tetragonal ordered ZnSe₀.₇₅Te₀.₂₅ (I4̄2m) was studied in vdW-DF3-opt1, where its enthalpy of formation equals -0.59 eV/atom.
Within GGA-PBEsol, tetragonal Tl₂HgSiSe₄ (I4̄2m) (under an applied pressure of 0.5 GPa) is found to have a cell volume per atom of 25.8 Å^3/atom.
tetragonal CuNb₂Sb₃ (P4̄m2) was studied in r²SCAN, where its DOS within ~0.2 eV of EF equals 0.551 states/eV per atom.
Within PET-MAD-S 1.6 (machine-learned potential), tetragonal Ti₂Rh (I4/mmm) ((100)-plane biaxial strain: -1%) is found to have an energy difference ΔE with respect to the unstrained lattice of 1.647 meV per atom and a mean in-plane stress σ∥ (positive = tensile) of -1.861 GPa.
orthorhombic vanadium(II) selenide (Pnma) was studied in r²SCAN+D3(BJ)-ATM+SOC, where its calculated energy band gap equals 0.00 eV.
Within r²SCAN, tetragonal ordered Cs₀.₅Li₀.₅I (P4/nmm) is found to have a softest optical mode frequency at q = 0 (negative if unstable) of 21.99 cm⁻¹.
Within r²SCAN50, hexagonal RbCdP (P6₃/mmc) is found to have a calculated energy band gap of 3.13 eV.
Within PET-MAD-S 1.6 (machine-learned potential), tetragonal ordered Mg₀.₅Zn₀.₅Zr (P4/mmm) is found to have a GH of 27.20 GPa, a polycrystalline Young's modulus (Hill) of 72.61 GPa, an elastic stiffness constant C11 of 96.47 GPa, an elastic stiffness constant C12 of 53.48 GPa, an elastic stiffness constant C13 of 66.50 GPa and an elastic stiffness constant C33 of 94.62 GPa.
Within DFT-LDA, tetragonal Rh₂ZnSi₂ (P4/mbm) is found to have a DOS within ~0.2 eV of EF of 0.395 states/eV per atom.
rhombohedral MgSiS₃ (R3̄) was studied in mBEEF, where its enthalpy of formation equals -0.90 eV/atom.
trigonal ordered Hf₀.₈Zr₀.₂S₁.₈Te₀.₂ (P3m1) was studied in r²SCAN+D3(BJ), where its cell volume per atom equals 23.2 Å^3/atom.
In the lab, unstrained AlN (P63mc) shows a volume of 10.43 Å³/atom (diffraction). Within r²SCAN+rVV10, cubic aluminium nitride (F4̄3m) (uniaxial strain ∥ [110]: -1%) is found to have a cell volume per atom of 10.3 Å^3/atom.
Within r²SCAN, cubic ordered Mg₀.₂₅Cd₀.₇₅Te (P4̄3m) is found to have a cell volume per atom of 34.9 Å^3/atom.
Within MACE-MPA-0 (machine-learned potential), tetragonal YHfIr₂Al (I4̄m2) (in the unit cell of YTiIr₂Al) is found to have a softest optical mode frequency at q = 0 (negative if unstable) of 94.71 cm⁻¹.
Within EAM (force field), cubic ZrNiCuAl (F4̄3m) is found to have a cell volume per atom of 15.0 Å^3/atom.
Within HSE, trigonal In₃Al₃Sb₂As₄ (P3m1) (ε_biax = -3% in the (112̄0) plane, all other strains zero) is found to have a calculated energy band gap of 1.10 eV.